First-principles data

According to DFT-HSE06, PdNiF₆ (R3̄, rhombohedral) (+0.75% shear strain between [0001] and [11-20]) (remark: without LO-TO splitting) has a maximum zone-center phonon frequency (no LO-TO splitting) of 603 cm-1. At the DFT-PBEsol level, stannite Cu2HgSnSe4 (I-42m) (+1.5% uniaxial strain along [110], other dimensions held) (remark: without LO-TO splitting) shows a maximum zone-center phonon frequency (no LO-TO splitting) of 219 cm-1. At the r²SCAN+D3(BJ) level, Nb₂MoS₅Se (Cm, monoclinic) (remark: without LO-TO splitting) shows a maximum zone-center phonon frequency (no LO-TO splitting) of 405 cm-1. According to PET-OMat-S (machine-learned potential), MnCoNi₄ (Pmm2, orthorhombic) (at 20 GPa) (remark: without LO-TO splitting) has a maximum zone-center phonon frequency (no LO-TO splitting) of 341 cm-1. According to DFT-r2SCAN, Ag2Al2STeSe2 (C2) (+1% biaxial strain in the (001) plane) (remark: without LO-TO splitting) has a maximum zone-center phonon frequency (no LO-TO splitting) of 404 cm-1. At the DFT-PBEsol level, Cr₇Ge (Pm3̄, cubic) (remark: without LO-TO splitting) shows a maximum zone-center phonon frequency (no LO-TO splitting) of 325 cm-1. According to PET-OMat-S+D3(BJ) (machine-learned potential), RbK5P2 (P3m1) (-0.75% biaxial strain in the (0001) plane) (remark: without LO-TO splitting) has a maximum zone-center phonon frequency (no LO-TO splitting) of 176 cm-1. At the DFT-PBEsol level, TiSi₃C₄ (P4̄m2, tetragonal) (remark: without LO-TO splitting) shows a maximum zone-center phonon frequency (no LO-TO splitting) of 854 cm-1. According to DFT-PBEsol, La₃SnO (Pm3̄m, cubic) (-0.8% biaxial strain in the (001) plane) (remark: without LO-TO splitting) has a maximum zone-center phonon frequency (no LO-TO splitting) of 377 cm-1. At the vdW-DF-cx level, 1T-NbSe2 (P-3m1) (-0.75% uniaxial strain along [1-100]) (remark: without LO-TO splitting) shows a maximum zone-center phonon frequency (no LO-TO splitting) of 305 cm-1. At the DFT-HSE06 level, AlB2-type calcium disilicide (at 2.5 GPa) (remark: without LO-TO splitting) shows a maximum zone-center phonon frequency (no LO-TO splitting) of 465 cm-1. As measured, CaSi2 (layered Zintl phase, R-3m) at ambient pressure has a highest zone-centre phonon of 415 cm⁻¹ (powder, Raman spectroscopy). At the DFT-PBEsol level, Hf₂Ta₃N₄ (P3̄m1, trigonal) (remark: without LO-TO splitting) shows a maximum zone-center phonon frequency (no LO-TO splitting) of 566 cm-1. According to DFT-PBEsol, Mn₃Co (P6₃/mmc, hexagonal) (remark: without LO-TO splitting) has a maximum zone-center phonon frequency (no LO-TO splitting) of 314 cm-1. At the DFT-PBEsol level, Rb2TlInO4 (P2/m) (-2% biaxial strain in the (010) plane) (remark: without LO-TO splitting) shows a maximum zone-center phonon frequency (no LO-TO splitting) of 461 cm-1. At the DFT-r2SCAN level, Al₃PSb₂ (Imm2, orthorhombic) (remark: without LO-TO splitting) shows a maximum zone-center phonon frequency (no LO-TO splitting) of 413 cm-1. According to SevenNet-0+D3(BJ) (machine-learned potential), beryllium sulphide (P3̄m1, trigonal) (-1% biaxial strain in the (0001) plane) (remark: without LO-TO splitting) has a maximum zone-center phonon frequency (no LO-TO splitting) of 567 cm-1. According to DFT-r2SCAN, V2Ga3 (C2/m) (remark: without LO-TO splitting) has a maximum zone-center phonon frequency (no LO-TO splitting) of 285 cm-1. At the DFT-PBEsol level, RhCu₂In (P4/mmm, tetragonal) (+2.4% uniaxial strain along [001], other dimensions held) (remark: without LO-TO splitting) shows a maximum zone-center phonon frequency (no LO-TO splitting) of 222 cm-1. According to CAM-B3LYP, CdAlSbSe (R3m, rhombohedral) (-3% biaxial strain in the (0001) plane) (remark: without LO-TO splitting) has a maximum zone-center phonon frequency (no LO-TO splitting) of 357 cm-1. At the rVV10 level, Ti3S5Se (P3m1) (remark: without LO-TO splitting) shows a maximum zone-center phonon frequency (no LO-TO splitting) of 364 cm-1. At the GFN1-xTB (tight binding) level, zincblende beryllium telluride (-2.25% uniaxial strain along [110], other dimensions held) (remark: without LO-TO splitting) shows a maximum zone-center phonon frequency (no LO-TO splitting) of 651 cm-1. Measurements on BeTe (F-43m) find a highest zone-centre phonon of 461 cm⁻¹ (film, Raman scattering). According to DFT-PBEsol, tetragonal calcium tungsten oxide (remark: without LO-TO splitting) has a maximum zone-center phonon frequency (no LO-TO splitting) of 906 cm-1. When it is measured, the highest zone-centre phonon is 912 cm⁻¹ (scheelite, quoted from earlier observation). According to PET-MAD-S 1.6 (machine-learned potential), TaIr₂Cu (I4/mmm, tetragonal) (+0.8% biaxial strain in the (001) plane) (remark: without LO-TO splitting) has a maximum zone-center phonon frequency (no LO-TO splitting) of 185 cm-1. At the PET-OMat-S (machine-learned potential) level, wolframite indium tantalate (P2/c, monoclinic) (+0.5% biaxial strain in the (001) plane) (remark: without LO-TO splitting) shows a maximum zone-center phonon frequency (no LO-TO splitting) of 776 cm-1. Experimentally, unstrained InTaO4 (P2/c) has a highest zone-centre phonon of 829 cm⁻¹ (powder, Raman scattering).